Compound	Symmetry	System	Method	Remark	Result	expt.
K2PbBr6	P4/mnc	-	PET-MAD-S 1.6 (machine-learned potential)	-	lowest optical phonon at the zone centre (negative if imaginary) 15.34 cm⁻¹	-
RuFe$_{2}$Ni	#123	at p = 15 GPa	LDA	-	density of states within about 0.2 eV of the Fermi level 1.236 states/eV per atom; spin polarisation near the Fermi level 2.17 %; largest spin moment on one atom 1.955 μB	-
Ga$_{6}$Se$_{7}$	#11	+1% (001) biaxial strain	PBEsol	-	volume 21.3 Å³/atom	-
CoNi$_{3}$Cu$_{8}$	#221	-	EAM (force field)	-	volume 14.1 Å³/atom	-
AuBiH4	Cmmm	at 2 GPa	rev-vdW-DF2	-	density of states within about 0.2 eV of the Fermi level 0.241 states/eV per atom	-
YGaN$_{2}$	#115	-	SevenNet-l3i5 (machine-learned potential)	-	lowest optical phonon at the zone centre (negative if imaginary) 158.4 cm⁻¹	-
PbSi$_{5}$C$_{3}$Ge$_{3}$	#156	at p = 8 GPa	rev-vdW-DF2	doubtful	density of states within about 0.4 eV of the Fermi level 0.269 states/eV per atom	-
WMoS$_{2}$Se$_{2}$	#156	-2% (0001) biaxial strain	GFN1-xTB (tight binding)	-	energy relative to the unstrained cell 9.077 meV/atom; mean in-plane stress, positive in tension -4.139 GPa	-
ZrTi2S6	-	sheet	vdW-DF-cx	-	electron affinity 5.75 eV	-
TiSnS$_{4}$	#74	+0.75% (100) biaxial strain	PBE	-	longest distance from S to its first shell of neighbours 2.644 Å; strain normal to the (100) plane -0.276 %	-
Co$_{2}$Pd	#164	-3% (0001) biaxial strain	MACE-MPA-0 (machine-learned potential)	-	energy relative to the unstrained cell 32.70 meV/atom; mean in-plane stress, positive in tension -15.06 GPa	-
CrFeHfGe2	Pbcm	-	PBE	-	largest spin moment on one atom 0.250 μB	-
SrLa$_{2}$HfO$_{6}$	#14	[001], [010] shear strain component = +3.6%	WC	-	calculated band gap 4.33 eV	-
CsCu3S2	P-3m1	-4.5% uniaxial strain along [1-100], other dimensions held	PET-MAD-S 1.6 (machine-learned potential)	-	energy relative to the unstrained cell 6.473 meV/atom; uniaxial stress, positive in tension -1.891 GPa	-
wurtzite GaSb	#186	at p = 2 GPa	WC	-	volume 27.6 Å³/atom	-
Pb2HfNbO6	P4/mmm, No. 123	-	MACE-MPA-0 (machine-learned potential)	-	lowest optical phonon at the zone centre (negative if imaginary) -84.52 cm⁻¹	-
InGa2N2Sb	Imm2	-	PET-OMat-S (machine-learned potential)	-	volume 17.8 Å³/atom	-
LiNbO3	Cmcm	-	PBE	-	formation energy -2.51 eV/atom	LiNbO3 (hexagonal, R3c): formation enthalpy = -1365.2 kJ/mol, or -2.8299 eV/atom (298 K)
HfSi$_{3}$C$_{2}$Ge$_{2}$	#156	-	LDA	doubtful: it includes the strain energy of another functional's geometry	formation energy 0.06 eV/atom	-
TaNbP$_{2}$	#44	-	SevenNet-l3i5+D3(BJ) (machine-learned potential)	-	volume 15.5 Å³/atom	-
wurtzite ZnS	P63mc	-0.5% uniaxial strain along [0001]	MS2	-	calculated band gap 2.60 eV	unstrained ZnS (2H, P63mc): band gap = 3.91 eV (2 K, gap at Gamma)
Co$_{5}$AuSn$_{2}$	#38	-	WC	-	calculated band gap 0.00 eV	-
TaNb$_{2}$Ru$_{3}$	#123	-3.6% (100) biaxial strain	PW91	-	density of states within about 0.2 eV of the Fermi level 1.176 states/eV per atom	-
Mg$_{2}$Si	#225	-	PET-MAD-S 1.6+D3(BJ) (machine-learned potential)	-	volume 20.8 Å³/atom	volume = 21.34 Å³/atom (diffraction)